YPtBi (F-43m) by r²SCAN+rVV10 => cell volume per atom 24.8 A^3/atom
(011)-oriented Ta3Ni7 surface (P-1), no spin by r²SCAN+rVV10 => surface energy γ 3.14 J/m^2
ZnInON (Pca2_1) by BSE on r²SCAN => X-ray linear dichroism (XLD) at the nitrogen K edge 0.88 Mb, E_CBM − E_peak for the first N K-edge XANES peak (BSE) -2.9 eV
La2BC (C2/m) by DFT (r2SCAN) => density ρ 5.16 g cm⁻³, formation energy with respect to competing phases -41 meV per atom, cohesion energy 5.82 eV/atom, DOS(EF) 0.67 per eV per atom
PtGaGe (F-43m) by DFT (r2SCAN) => photon-energy span of the hyperbolic band 0.00 eV, CIELAB chroma 5, lightness L* 78, CIE a* 5, b* component in CIE L*a*b* color space 3, lowest plasma energy ħω_p over all polarisations 6.96 eV
mullite-type YMn2O5 by r²SCAN+U => cell volume per atom 11.0 A^3/atom
BaSc2Bi2O (P4/mmm) by hybrid DFT (HSE06) => calculated band gap 0.00 eV
Co (P4_132) by DFT (r2SCAN) => bulk modulus B0 215 GPa; vs measured: Co (P63/mmc): bulk modulus = 191 GPa (298 K)
Ta2Os6B (Fm-3m) by DFT (r2SCAN) => cell volume per atom 14.0 A^3/atom
ilmenite-type AgSbO3 by r²SCAN with the gap of HSE06, with independent particles => film extinction coefficient at 365 nm 0.12, real part of the film's complex refractive index at 365 nm 2.13
(100)-oriented Sc3Ga5O12 surface (Ia-3d) by DFT (r2SCAN) => surface energy γ 1.51 J/m^2
PoO2 (Fm-3m) by B3LYP => cell volume per atom 13.8 A^3/atom; vs measured: volume = 15.33 Å³/atom (diffraction)
ScGe (Cmcm) by phonons alone in r²SCAN, at 300 K => electron mean free path λ at 300 K (r2SCAN, with any SOC correction) 8.3 nm, phonon-limited electrical resistivity at 300 K 21.77 micro-ohm cm
Sc3AgO (I4/mcm) by r²SCAN+rVV10 => magnetization M 0.00 μB per atom
InGeSe (R-3m) by r²SCAN+rVV10 => mh* along the heaviest direction 1.29 m_e, energy separation between the highest and second-highest valence bands at the VBM k-point 0.51 eV, minimum splitting between the top two valence bands near the VBM 0.41 eV, magnitude of the exchange splitting of the valence band edge 0.00 eV
K6CoSe4 (P63mc) by r²SCAN with the gap of HSE06, with independent particles => film extinction coefficient at 193 nm 1.00, real part of the film's complex refractive index at 193 nm 1.89